Calculated properties

Within MS-PBEl, TaCsBr<sub>6</sub> (space group R-3) is found to have a calculated E<sub>g</sub> of 2.4 eV.

V<sub>2</sub>NbTaPbO<sub>11</sub> (space group R3m) (biaxial ε<sub>∥</sub> = +2%, (0001) plane) was studied in DD-PBE0, where its calculated E<sub>g</sub> equals 4.1 eV.

Within DFT (PBEsol), CdRb<sub>2</sub>Si (space group Cmcm) is found to have a calculated E<sub>g</sub> of 0.2 eV.

Within DFT (r2SCAN), Nb5Cu2 (space group I4/mmm) is found to have a calculated E<sub>g</sub> of 0.0 eV.

Ag<sub>2</sub>BaSiS<sub>3</sub>Se (space group Cm) was studied in vdW-DF-C09, where its calculated E<sub>g</sub> equals 0.9 eV.

CuInNiSn2 (space group P3m1) (on the lattice of CuAuNiSn2) was studied in DFT (PBEsol), where its calculated E<sub>g</sub> equals 0.0 eV.

Within DFT (PBEsol), BaSiF (space group R-3m) is found to have a calculated E<sub>g</sub> of 0.0 eV.

GdAG (Al<sub>5</sub>Gd<sub>3</sub>O<sub>12</sub>) (at the lattice parameters of Gd<sub>3</sub>Ga<sub>5</sub>O<sub>12</sub>) was studied in HSE12s, where its calculated E<sub>g</sub> equals 6.0 eV. As measured, unstrained Al5Gd3O12 (garnet, Ia-3d) has an optical gap of 5.87 eV (UV/vis absorption).

Within HISS, CuHf2N4Y (space group Cmcm) is found to have a calculated E<sub>g</sub> of 1.3 eV.

Ga<sub>6</sub>AsSb<sub>5</sub> (space group C222) was studied in evGW@r²SCAN, where its calculated E<sub>g</sub> equals 0.9 eV.

Within DFT (PBEsol), MoCu3S4 (space group P-43m) is found to have a calculated E<sub>g</sub> of 0.0 eV.

Rh2O3(II)-type Fe<sub>2</sub>O<sub>3</sub> (space group Pbcn) (-2.25% biaxial strain in (100), no Poisson relaxation) was studied in hybrid DFT (HSE06), where its calculated E<sub>g</sub> equals 2.0 eV. Experiment gives unstrained Fe2O3 (α) a band gap of 2.2 eV (300 K, indirect).

Within hybrid DFT (HSE06), V<sub>2</sub>Ti<sub>2</sub>C<sub>3</sub> (space group R-3m) is found to have a calculated E<sub>g</sub> of 0.0 eV.

Ru<sub>4</sub>TiGe<sub>3</sub> (space group Pmmm) was studied in hybrid DFT (HSE06), where its calculated E<sub>g</sub> equals 0.0 eV.

1T-PdS<sub>2</sub> was studied in rev-vdW-DF2, where its calculated E<sub>g</sub> equals 0.0 eV. In the lab, PdS2 (Pbca) shows a band gap of 0.8 eV (powder, upper end of quoted experimental range 0.7-0.8 eV).

Within rev-vdW-DF2, PtS<sub>2</sub>Cl<sub>6</sub> (space group P-1) (at a pressure of 2 GPa) is found to have a calculated E<sub>g</sub> of 1.6 eV.

Within rev-vdW-DF2, V<sub>2</sub>CoS<sub>6</sub> (space group C2/m) is found to have a calculated E<sub>g</sub> of 0.0 eV.

Ga<sub>2</sub>InNAs<sub>2</sub> (space group P3m1) was studied in hybrid DFT (HSE06), where its calculated E<sub>g</sub> equals 0.0 eV.

Within HSEsol, Al<sub>2</sub>WTi<sub>2</sub> (space group C2/m) (at a pressure of 15 GPa) is found to have a calculated E<sub>g</sub> of 0.0 eV.

Within DD-r²SCANH, Y2C3N6 (space group C2/m) (-1.2% biaxial strain in the (001) plane) is found to have a calculated E<sub>g</sub> of 4.2 eV.

Within hybrid DFT (HSE06), NiFe<sub>3</sub>N<sub>4</sub> (space group P-43m) is found to have a calculated E<sub>g</sub> of 0.0 eV.

VHf<sub>2</sub>ScC<sub>4</sub> (space group P2/m) was studied in DFT (r2SCAN), where its calculated E<sub>g</sub> equals 0.0 eV.

TiMo<sub>2</sub>S<sub>6</sub> (space group P-31m) (at the lattice parameters of Hf<sub>2</sub>TiS<sub>6</sub>) was studied in DFT (r2SCAN), where its calculated E<sub>g</sub> equals 0.0 eV.

AlCsTe<sub>2</sub> (space group Ama2) was studied in DFT (PBEsol), where its calculated E<sub>g</sub> equals 2.0 eV.